[DFT-PBE] tungsten dinitride (WN2) [P-6m2, no. 187]: modulus of rigidity (Hill average) = 233.2 GPa, Young's modulus (Voigt–Reuss–Hill average) = 573.1 GPa, elastic modulus C11 = 587.0 GPa, elastic modulus C12 = 180.2 GPa, elastic modulus C13 = 185.6 GPa, elastic modulus C33 = 970.4 GPa
[DFT-PBE] VHf2C3(1 0 0) slab [C2/m, no. 12], d_slab = 6.8 Å: electronic DOS in a window of about ±0.2 eV centered on the Fermi energy = 0.281 states/eV per atom
[DFT-PBEsol] ordered Hf0.75Zr0.25Ge0.5Si1.5 [C2, no. 5]: formation energy = -0.61 eV/atom
[DFT-PBEsol] C15 Ir2Ca [Fd-3m, no. 227], B_i[0], 24-atom supercell, Ca-rich conditions: defect formation enthalpy ΔH_f = 1.45 eV
[DFT-PBEsol] Al5PAs4 [Imm2], (100) surface, 6.0 Å film: average nearest-neighbor distance = 2.411 Å, extent of the slab's atomic coordinates along the surface normal = 4.498 Å, smallest interatomic separation = 2.331 Å
[PET-OMat-S (machine-learned potential)] delta-AuSn [P63/mmc], (11-20) surface, 8.6 Å film: specific surface energy = 0.60 J/m2
[MACE-MPA-0 (machine-learned potential)] MoTiS2Te2 [P3m1, no. 156], Sb_S (next to 3 Mo), 1/8 substitution (remark: doubtful: it includes the strain energy of another functional's geometry): substitutional energy = 1.41 eV
[PBE+D3(BJ)] ordered Cd0.5Zn0.5O [Pm, no. 6] (remark: doubtful): electronic DOS in a window of about ±0.4 eV centered on the Fermi energy = 0.029 states/eV per atom
[DFT-PBEsol] chalcopyrite CGSe, at a (001) biaxial strain of +1.2%: lattice constant a = 5.657 Å, length of lattice vector c = 10.95 Å [expt.: unstrained CuGaSe2 (I-42d): a = 5.612 Å]
[DFT-PBEsol] CaMgNi4 [F-43m], neutral B interstitial, 24-atom cell: maximum host-atom displacement Δr_max = 0.449 Å
[DFT (r2SCAN)] Cu2CoRu(11-20) slab [P3m1, no. 156], d_slab = 7.7 Å: total magnetic moment per atom = 0.67 μB per atom
[DFT-PBEsol] PbCl2-type ThS2 [Pnma], (001) surface, 8.6 Å film: average nearest-neighbor distance = 2.759 Å, extent of the slab's atomic coordinates along the surface normal = 8.560 Å, smallest interatomic separation = 2.758 Å
[DFT-PBE] CaF2-type cobalt disilicide(1 1 0) slab, d_slab = 7.5 Å: vacuum work function = 5.02 eV [expt.: CoSi2 (Fm-3m): work function 4.62 eV (polycrystal)]
[DFT-PBE] NaCl-type sodium hydride(1 1 0) slab, d_slab = 3.4 Å: IP = 4.28 eV
[DFT-PBE] ordered Cd0.4Hg0.2Zn0.4S [Cm, no. 8]: average volume per atom = 23.7 Å³ per atom
[DFT-PBEsol] zinc-blende indium monoarsenide [F-43m, no. 216], Ge_As, 25% Ge-doped (remark: doubtful): net spin magnetic moment per cell = 0.406 μB, largest single-site spin moment (m_max) = 0.077 μB